rock-salt RbBr [Fm-3m] was studied in B3LYP, where its highest phonon at Γ with LO-TO splitting equals 116 cm⁻¹ and its LO phonon at Γ equals 116 cm⁻¹. Experimentally, it has a zone-centre LO phonon of 3.804 THz.
RbBiGeS4 [P21/c] (on the r2SCAN+rVV10 structure) was studied in CAM-B3LYP, where its calculated band gap equals 5.14 eV. In experiments on RbBiGeS4 (monoclinic), the band gap is 2.23 eV.
cubic Laves phase LaAl$_{2}$ was studied in SCAN, where its elastic constant C33 equals 146 GPa, its elastic constant C44 equals 40.6 GPa and its elastic constant C66 equals 40.6 GPa.
Tl$_{4}$PbTe$_{3}$ [#140] was studied in BEEF-vdW, where its lattice constant a equals 9.131 Å and its lattice constant c equals 13.691 Å. Measurements on it find a = 8.856 Å (tetragonal).
CoB [#62] was studied in B3LYP, where its formation energy equals 0.01 eV/atom.
cassiterite (SnO$_{2}$) was studied in vdW-DF-cx, where its formation energy equals -1.76 eV/atom. Measurements on it find a formation enthalpy of -580.7 kJ/mol (tetragonal, 298 K).
Within vdW-DF2, hauerite (MnS2) [Pa-3] is found to have a lattice constant a of 6.207 Å. Experiment gives MnS2 (Pa-3) a = 6.101 Å (pyrite, 301 K, X-ray diffraction).
Within BLYP, NaVSi$_{2}$O$_{6}$ [#15] (remark: in its own antiferromagnetic order) is found to have a magnetic moment of 0.00 μB/atom.
scheelite-type BaWO$_{4}$ [#88] was studied in r2SCANh, where its static dielectric constant equals 8.5. Measurements on it find a static permittivity of 8.4 (powder, microwave permittivity measurement).
Within revPBE+D3, MnB4 [P21/c] is found to have a bulk modulus of 293 GPa. Experimentally, MnB4 (P21/c) has a bulk modulus of 254 GPa (monoclinic, Peierls-distorted, synchrotron powder X-ray diffraction in diamond anvil cell).
Within r2SCAN+D4, scheelite-type PbMoO$_{4}$ is found to have a highest phonon at Γ with LO-TO splitting of 896 cm⁻¹.
rock salt SrSe was studied in SCAN, where its isotropic shear modulus equals 31.0 GPa, its isotropic Young's modulus equals 76.5 GPa, its isotropic Poisson's ratio equals 0.232, its elastic constant C11 equals 111 GPa, its elastic constant C12 equals 16.0 GPa and its elastic constant C13 equals 16.0 GPa.
K$_{2}$ReH$_{9}$ [#189] (at the r²SCAN equilibrium geometry) was studied in G0W0 from HSE06, where its calculated band gap equals 8.11 eV.
Within BLYP, KClO4 [Pnma] is found to have a calculated band gap of 5.26 eV. When KClO4 (Pnma) is measured, the band gap is 6.0 eV (approximate value).
Within r2SCAN+D4, hcp Re [#194] is found to have a longitudinal speed of sound of 5.51 km/s, a transverse speed of sound of 2.94 km/s and a Debye temperature of 399 K. As measured, it has a longitudinal speed of sound of 5.3 km/s, a transverse speed of sound of 2.89 km/s (ultrasonic) and a Debye temperature of 430 K (compiled low-temperature limit).
Pt5Se4 [P21/c] was studied in PET-OMATPES (a learned potential that was trained on r2SCAN), at its own relaxed structure and not DFT's, where its volume equals 18.8 Å³/atom. As measured, it has a volume of 18.35 Å³/atom (diffraction).
Zn$_{2}$Mo$_{3}$O$_{8}$ [#186] (geometry optimized at the r²SCAN+U level) was studied in an optimally tuned hybrid with spin-orbit coupling, where its calculated band gap equals 2.96 eV. In the lab, Zn2Mo3O8 (P63mc) shows a band gap of 1.55 eV (single crystal, photoelectrochemical photocurrent spectrum).
Within HSE06+D3, TmPt3 [Pm-3m] is found to have a lattice constant a of 3.986 Å. Measurements on it find a = 4.042 Å (ordered Cu3Au type).
TaNi$_{3}$ [#11] was studied in PBE, where its magnetic moment equals 0.00 μB/atom.
γ-CuI (structure relaxed with r2SCAN+rVV10) was studied in HSE06 (remark: on the structure from r²SCAN+rVV10), where its electronic permittivity equals 5.11. Measurements on it find an electronic permittivity of 5.5 (zincblende).
Within PBE0, SrGeO3 [Pm-3m] is found to have a static dielectric constant of 20.8. Experimentally, it has a static permittivity of 100 (perovskite, approximate, powder compact, capacitance at 100 kHz, decompressed high-pressure phase, far-IR reflectivity and capacitance).
Within vdW-DF2, TiAu$_{2}$ [#139] (remark: in its own antiferromagnetic order) is found to have a magnetic moment of 0.00 μB/atom.
Pd2Al [Pnma] was studied in LDA, where its volume equals 13.8 Å³/atom.
CsSbS$_{2}$ [#14] was studied in r2SCAN+D3, where its lattice constant a equals 7.608 Å, its lattice constant b equals 9.809 Å, its lattice constant c equals 7.108 Å and its cell angle β equals 102.04 degrees. In the lab, it shows a = 7.715, c = 7.059 Å (structure determination, on the paper's own axes).
VCo$_{3}$ [#194] was studied in vdW-DF3-opt2, where its volume equals 10.6 Å³/atom. In the lab, VCo3 (P6/mmm) shows a volume of 11.21 Å³/atom (diffraction).
α-NiS [P63/mmc] was studied in PBE0, where its calculated band gap equals 2.88 eV. In experiments on NiS (P63/mmc), the band gap is 0.15 eV (hexagonal NiAs-type, low-temperature phase, single crystal, optical reflectivity).
Ba$_{2}$SmInTe$_{5}$ [#36] (structure relaxed with r2SCAN+rVV10) was studied in PBEsol-1/2 (remark: 4f levels left out), where its calculated least direct gap equals 1.42 eV.
Within vdW-DF3-opt2, Cs$_{2}$CuCl$_{4}$ [#62] (remark: in its own antiferromagnetic order) is found to have a magnetic moment of 0.00 μB/atom. Experiment gives Cs2CuCl4 (I4/mmm) a saturation moment per atom of 0.1457 μB (along c, 2 K, magnetometry).
ilmenite NiTiO$_{3}$ [#148] was studied in PBEsol+U, on the crystal relaxed again in that, with a U of 6.2 eV on Ni (remark: the highest polar mode's), where its TO phonon at Γ equals 677 cm⁻¹.
HgIn$_{2}$Te$_{4}$ [#121] was studied in revPBE, where its formation energy equals -0.30 eV/atom.
Within revTPSS, Co2VGa [Fm-3m] is found to have a magnetic moment of 0.50 μB/atom. As measured, it has a saturation moment per atom of 0.4825 μB (L2_1 cubic full Heusler, 0 K, vibrating sample magnetometry).
DyFeO$_{3}$ orthoferrite was studied in LDA (remark: 4f moments left out), where its magnetic moment equals 0.20 μB/atom.